Calculated properties

Calculations on LuPO4 (P4/nbm) with DFT (PBEsol) yield a formation energy of -2.9 eV/atom. Measurements on LuPO4 (I41/amd) find a formation enthalpy of -1956 kJ/mol (powder, 298.15 K, oxide-melt solution calorimetry). With r2SCAN0, we obtain for ZnCaAsI (R3̄m, rhombohedral) a calculated band gap of 2.4 eV. Calculations on ZrZn₂N₂ (P3̄m1, trigonal) with PET-OMAD-S (machine-learned potential) (remark: without LO-TO splitting) yield a highest zone-center phonon of 543 cm-1. With LAK, we obtain for Tl₂CuPS₂ (I4̄m2, tetragonal) (remark: doubtful: it includes the strain energy of another functional's geometry) a formation energy of -0.1 eV/atom. Calculations on Ge₂Bi₂Te₃Se₃ (Cm, monoclinic) with rVV10 yield a volume of 32 Å³/atom. Calculations on Ca6HfO8 (Fm-3m) with DFT (r2SCAN) yield a density of 4.199 g/cm³, a mean distance to the nearest neighbour of 2.250 Å, a lattice constant a of 9.529 Å and a mean distance from the Hf site to its 6 nearest neighbours of 2.099 Å. With hybrid DFT (HSE06), we obtain for TlLa₂NaTe₄ (P2/m, monoclinic) (remark: without LO-TO splitting) a highest zone-center phonon of 147 cm-1. With DFT (PBEsol), we obtain for YSeCl (F4̄3m, cubic) an electron effective mass of 0.71 m_e. Calculations on RbLaSSe (R3m) with DFT (PBEsol) yield a calculated band gap of 2.3 eV. With DFT (PBEsol), we obtain for In₂MgSeSTe₂ (P1, triclinic) (remark: without LO-TO splitting) a highest zone-center phonon of 313 cm-1. With hybrid DFT (HSE06), we obtain for Bi₂Ag₂LaSr (P3̄m1, trigonal) an elastic constant C33 of 47.25 GPa, an elastic constant C44 of 25.04 GPa, a Poisson's ratio (Hill average) of 0.276, a longitudinal speed of sound in a polycrystal of 3.076 km/s, a transverse speed of sound in a polycrystal of 1.712 km/s and an elastic Debye temperature of 183.8 K. With DFT (r2SCAN), we obtain for MgO (P4₂/mnm, tetragonal) (-1% uniaxial strain along [110]) (remark: doubtful: differences from other cells or methods may come from unequal k-meshes, smearings or other settings; without LO-TO splitting) a highest zone-center phonon of 634 cm-1. Experimentally, unstrained MgO (rocksalt, Fm-3m) has a highest zone-centre phonon of 396 cm⁻¹ (single crystal, 300 K, infrared spectroscopic ellipsometry). Calculations on fcc Ir (Fm3̄m, cubic) (+1.6% biaxial strain in the (111) plane, other dimensions held) with HSEsol yield a density of states within about 0.2 eV of the Fermi level of 0.751 states/eV per atom and a mean Fermi velocity of 9.212 10⁵ m/s. With DFT (r2SCAN), we obtain for MnZnO2 (P-4m2) a density of 5.042 g/cm³, a mean distance to the nearest neighbour of 1.997 Å, a mean distance from Zn to its 4 nearest neighbours of 1.981 Å and a mean distance from Mn to its 4 nearest neighbours of 2.044 Å. Calculations on CdMn₃Te₄ (P4̄3m, cubic) with PET-OMat-S (machine-learned potential) (remark: not the ground state) yield a bulk modulus of 37 GPa. Calculations on Ga₂Mn₂YC (P4/mmm, tetragonal) with PBEsol+DMFT yield a largest lasting moment of a d shell in the paramagnet of 1.337 μB, a largest instantaneous moment of a d shell of 2.351 μB and a mass enhancement of the quasiparticles of 2.825.